Calculations on LaB4 [P4/mbm] (on the r2SCAN structure) with RPA yield an energy of formation of -0.58 eV/atom.

With r²SCAN, we obtain for Pb5(PO4)3Cl [P63/m] an energy of formation of -2.04 eV/atom.

Calculations on frohbergite (iron ditelluride) with BEEF-vdW yield an energy of formation of -0.09 eV/atom. In the lab, it shows a formation enthalpy of -17.2 kcal/mol (298 K).

Calculations on Pr3Ga3Ge2O10S3 [P-62c] with revTPSS yield an energy of formation of -2.14 eV/atom.

Calculations on orthorhombic platinum silicide with BLYP yield an energy of formation of -0.52 eV/atom. As measured, it has a formation enthalpy of -120 kJ/mol, or -0.62 eV/atom (298.15 K).

Calculations on titanium silicon carbide MAX phase with rev-vdW-DF2 yield an energy of formation of -0.91 eV/atom.

Calculations on Cr5B3 (chromium boride) [I4/mcm] with r2SCAN+D4 yield an energy of formation of -0.32 eV/atom. When it is measured, the formation enthalpy is -248.9 kJ/mol (tetragonal, 298 K).

Calculations on Cs2HfF6 [P-3m1] with LDA yield an energy of formation of -3.65 eV/atom.

Calculations on Ga2Sn2S5 (gallium tin sulfide) [Pna21] with SCAN yield an energy of formation of -0.66 eV/atom.

With vdW-DF3-opt2, we obtain for orthorhombic dicalcium germanide an energy of formation of -0.69 eV/atom.

With OFR2, we obtain for CsCl-type PdAl an energy of formation of -0.86 eV/atom. When PdAl (phase not stated) is measured, the formation enthalpy is -185 kJ/mol.

Calculations on chromium arsenide [Pnma] with GGA-PBEsol yield an energy of formation of -0.21 eV/atom.

With revPBE+D3, we obtain for LuCo3B2 (lutetium cobalt boride) [P6/mmm] an energy of formation of -0.58 eV/atom.

With rev-vdW-DF2, we obtain for C15 GdRh2 an energy of formation of -0.73 eV/atom. Experimentally, it has a formation enthalpy of -196.2 kJ/mol (powder, direct synthesis calorimetry).

With HSE06, corrected for spin-orbit coupling, we obtain for pyrochlore lanthanum hafnate [Fd-3m] an energy of formation of -3.68 eV/atom.